DFT-PBEsol run on Ag2TeS2Se (Cmc21, #36), As at the Se position (As(Se)), 1 in every 4 substituted finished: calculated max. energy gap near EF = 0.335 eV, calculated energy gap between occupied and unoccupied states = 0.000 eV
DFT-PBEsol run on LiNa3Cs2As2 (Pm, #6) finished: calculated max. energy gap near EF = 0.270 eV, calculated energy gap between occupied and unoccupied states = 0.270 eV
DFT-HSE06 run on LiTaIrAl (F-43m), neutral Ta vacancy, 32-atom cell finished: calculated max. energy gap near EF = 0.760 eV, calculated energy gap between occupied and unoccupied states = 0.000 eV
DFT-r2SCAN run on SnIn2MgO6 (R3, #146), neutral Mg monovacancy (V(Mg)), 40-atom supercell finished: calculated max. energy gap near EF = 2.078 eV, calculated energy gap between occupied and unoccupied states = 0.105 eV
DD-RSH-CAM run on mercury(II) tellurite (P-1, #2), Ga at the Hg position (Ga(Hg)) (5-fold site), 1 in every 8 substituted finished: calculated max. energy gap near EF = 1.870 eV, calculated energy gap between occupied and unoccupied states = 1.679 eV, M_tot per cell = 1 μB, largest local spin magnetic moment μ_spin = 0.183 μB
r²SCAN+rVV10 run on γ-gallium selenide (R3m, #160), W at the Se position (W(Se)) (site 1 of 2), 1 in every 14 substituted (remark: doubtful: the moment doesn't fit the electron count, so bands are partly filled on this k-mesh) finished: calculated max. energy gap near EF = 0.735 eV, calculated energy gap between occupied and unoccupied states = 0.000 eV; vs measured: undoped GaSe (R3m): band gap = 2.01 eV (295 K, photoluminescence peak)
DFT-PBEsol run on ilmenite-type magnesium metagermanate (R-3, #148), Co at the Ge position (Co(Ge)), 1 in every 14 substituted (remark: doubtful) finished: calculated max. energy gap near EF = 1.623 eV; vs measured: undoped MgGeO3 (Pbca): optical gap = 5.68 eV (polycrystal, 295 K, diffuse reflectance)
DFT-r2SCAN run on karrooite (MgTi2O5) (Cmcm), Te substituting for Mg, 1 in 6 finished: calculated max. energy gap near EF = 2.235 eV, calculated energy gap between occupied and unoccupied states = 0.000 eV; vs measured: undoped MgTi2O5 (Cmcm): band gap = 3.6 eV (298 K)